crystal  symmetry  theory  remark  result  experiment
SrMg$_2$Sb$_2$  No. 12  revTPSS  -  volume 30 Å³ per atom  SrMg2Sb2 (P-3m1): volume = 29.96 Å³/atom (diffraction)
Ru2PtNi  P-6m2  PET-OMAD-S (machine-learned potential)  without LO-TO splitting  highest zone-center phonon frequency 262 cm⁻¹  -
Ti$_3$Mo$_3$Al$_2$  No. 155  PBE  doubtful: it includes the strain energy of another functional's geometry  formation energy -0.2 eV per atom  -
cubic ReO$_3$  -  PBEsol  -  lattice constant a 3.767 Å; density 7.277 g/cm³; mean distance to the nearest neighbour 1.883 Å; shortest distance from Re to its first shell of neighbours 1.883 Å; longest distance from Re to its first shell of neighbours 1.883 Å  a = 3.734 Å (simple cubic), density = 7.4 g/cm³